DFT results

AgFeO$_4$ in #82 (+1.6% (100) biaxial strain, out-of-plane dimension fixed) was studied in r²SCAN, where its total magnetic moment per atom equals 0.18 μB per atom.
Within GGA-PBEsol, CuGeP$_3$Si in #1 (ordered Cm structure with 71% unlike-atom pairs) is found to have a calculated electronic band gap of 0.00 eV.
Within GGA-PBEsol, Co$_3$Mn$_5$NiPt in #99 (remark: doubtful) is found to have a total magnetic moment per atom of 2.15 μB per atom.
B$_6$Nb$_5$ in #65 (under biaxial strain of -1.6% in the (100) plane) was studied in r²SCAN, where its mean atomic volume equals 10.5 Å^3/atom.
NbSe2 in P63/mmc (+3% uniaxial strain along [1-100]) was studied in r2SCAN+D3(BJ), where its DOS within ~0.4 eV of E$_F$ equals 0.611 states/eV per atom, its E$_{strain}$ equals 7.363 meV per atom and its uniaxial stress (tension positive) equals 3.779 GPa.
Al$_2$In$_3$P$_3$Sb$_2$ in #44 (uniaxial [100] strain of -0.5%) was studied in HSE, where its calculated electronic band gap equals 1.17 eV.
As$_2$TeZn in #160 (under biaxial strain of +1% in the (0001) plane) was studied in rVV10, where its harmonic average of the effective mass of holes over crystal directions equals 0.238 mₑ.
MnPd$_3$Zn$_4$ in #123 (under biaxial strain of -2% in the (001) plane) was studied in r²SCAN, where its DOS within ~0.2 eV of E$_F$ equals 0.425 states/eV per atom, its spin polarization near the Fermi level equals -12.88 % and its maximum local spin moment equals 3.472 Bohr magnetons.
Within optB88-vdW, B$_4$Ti$_3$V in #8 (uniaxial [100] strain of +1.5%) is found to have a calculated electronic band gap of 0.00 eV.
Within r²SCAN, Ti3NbSi2 in Cmmm is found to have an enthalpy of formation of -0.71 eV atom⁻¹.
EuFSbZn in #129 (+1.5% shear, axes [001] and [100]) was studied in GGA-PBEsol, where its calculated electronic band gap equals 0.00 eV.
Within r²SCAN, Cr$_2$FeO$_8$Sr in #164 (uniaxial [11$\bar{2}$0] strain of -2%) is found to have an average Poisson strain of 0.737 %.
Within MS1, magnesium thiogallate in #160 is found to have a mean atomic volume of 19.6 Å^3/atom. Measurements on MgGa2S4 (C2/c) find a volume of 20.81 Å³/atom (diffraction).
Ag$_2$Ba$_2$S$_5$U in #12 was studied in r²SCAN, where its mean atomic volume equals 25.7 Å^3/atom.
Within HSE, kesterite-type Cu2ZnSiS4 (on the lattice of Cu2ZnGeS4) is found to have a calculated electronic band gap of 2.82 eV. When unstrained Cu2ZnSiS4 (α, orthorhombic) is measured, the band gap is 3.04 eV.
Au3NiSn3 in R-3 was studied in rev-vdW-DF2 (remark: doubtful: it includes the strain energy of another functional's geometry), where its enthalpy of formation equals -0.07 eV atom⁻¹.
Within GLLB-SC, Br$_4$Cl$_2$CsLiTe in #5 (under an applied pressure of 4 GPa) is found to have an electron effective mass m* of 1.01 mₑ.
Within EV93, AlAsHNa in #186 is found to have an average high-frequency dielectric constant of 5.956, a polarization-averaged long-wavelength refractive index of 2.440 and a birefringence (n$_e$ − n$_o$) of -0.517.
Within PET-MAD-S 1.6 (machine-learned potential), CdMg$_3$N$_8$Ti$_4$ in #1 is found to have an enthalpy of formation of -1.34 eV atom⁻¹.
Ca$_4$Hf$_3$O$_{10}$ in #139 was studied in B1WC, where its calculated lowest direct bandgap equals 5.340 eV.
Within LDA, Pd$_2$Sn in #194 is found to have a DOS within ~0.2 eV of E$_F$ of 0.429 states/eV per atom.
FeP$_2$Ta$_6$ in #189 was studied in MACE-MPA-0 (machine-learned potential) (remark: without LO-TO splitting), where its highest optical phonon frequency at Γ equals 253 cm^-1.
AgAlNiPd$_3$ in #187 was studied in r²SCAN, where its enthalpy of formation equals -0.21 eV atom⁻¹.
Within r²SCAN, BiCaCu in #216 is found to have a DOS within ~0.2 eV of E$_F$ of 0.038 states/eV per atom and a relative energy E$_{rel}$ (reference: P63/mmc structure) of 16.07 meV per atom.
GeMnZn in #129 was studied in GGA-PBEsol (remark: not the ground state), where its total magnetic moment per atom equals 0.61 μB per atom.
AsGa$_3$InSb$_3$ in #160 was studied in EV93 (remark: doubtful: the gap is so narrow that the bands may be inverted), where its electron effective mass m* equals 0.02 mₑ.
Within DD-r2SCANH, chalcopyrite cadmium germanium phosphide is found to have a calculated lowest direct bandgap of 1.632 eV and a median optical excitation energy of 4.533 eV. As measured, CdGeP2 (I-42d) has a band gap of 1.8 eV.
Within GGA-PBEsol, ordered Ta$_{0.5}$Nb$_{0.5}$O$_2$ in #31 (under an applied pressure of 10 GPa) is found to have a DOS within ~0.4 eV of E$_F$ of 0.407 states/eV per atom.
Within rev-vdW-DF2, vanadium ditelluride in #160 (under an applied pressure of 0.5 GPa) is found to have a mean atomic volume of 24.6 Å^3/atom. As measured, VTe2 (C2/m) at ambient pressure has a volume of 24.47 Å³/atom (diffraction).
Within r²SCAN, MgCd3S3Te in P3m1 is found to have a calculated density of 4.492 g cm⁻³, a mean nearest-neighbour (NN) spacing of 2.561 Å, a unit-cell parameter a of 4.245 Å, a lattice constant c of 27.72 Å and a mean bond length between the Cd site and its 4 nearest neighbours of 2.625 Å.
A sheet of Na3Ga3Se4Te2 was studied in r²SCAN (remark: doubtful), where its electron work function equals 5.46 eV.
CuO$_4$SnZn$_2$ in #44 (under an applied pressure of 2 GPa) was studied in r2SCAN+D3(BJ), where its DOS within ~0.2 eV of E$_F$ equals 0.246 states/eV per atom.